CaMgSn<sub>2</sub>O<sub>6</sub> [R3] by r2SCAN+rVV10, averaged at 300 K → mean hole mass 6.15 mₑ
Ca<sub>2</sub>SnS<sub>4</sub> [Cmmm] by r²SCAN → computed least direct gap 1.47 eV
BaNiP [P6<sub>3</sub>/mmc], (0001) face, spin polarisation off by PBE → work function 1.55 eV
cadmium dichloride [C2/m] by HSE06 → computed least direct gap 4.47 eV; vs expt.: CdCl2 (R-3m): band gap 6.4 eV (single crystal, near-normal-incidence reflectance)